Al2SiO4(OH)2 (space group Pnma, #62) | optB86b-vdW | bulk modulus 155 GPa
HoVO4 (space group I41/amd) | SCAN (remark: 4f levels left out) | calculated least direct gap 3.33 eV; vs experimental value: band gap 3.79 eV (optical absorption)
D03-ordered Fe3Al | vdW-DF-cx | isotropic shear modulus 84.8 GPa | isotropic Young's modulus 222 GPa | isotropic Poisson's ratio 0.306 | elastic constant C11 236 GPa | elastic constant C12 168 GPa | elastic constant C13 168 GPa; vs experimental value: Young's modulus 140 GPa (DO3, nominal Fe3Al, alloy listed with about 2.5 wt% Cr and 1 wt% Nb), C11 179 GPa (sound velocities), C12 130.61 GPa (DO3)
BaMnO3 (space group P63mc), on the r2SCAN structure | HSE06 hybrid DFT (remark: on the structure from r²SCAN, of the electrons alone, at long wavelengths) | refractive index 2.13 | birefringence 0.481